DFT results

Formula, Symmetry, Method, Result, observed
USi3, Pm-3m, "PET-OMat (a learned potential that was trained on PBE), at its own relaxed structure and not DFT's", E_f -0.37 eV atom⁻¹, formation enthalpy = -128.9 kJ/mol (tellurium reaction calorimetry)
scheelite YLF, -, BLYP, C33 145 GPa; C44 36.6 GPa; C66 26.0 GPa, "C33 = 156 GPa (single crystal), C44 = 40.9 GPa (single crystal), C66 = 17.7 GPa (ultrasonic)"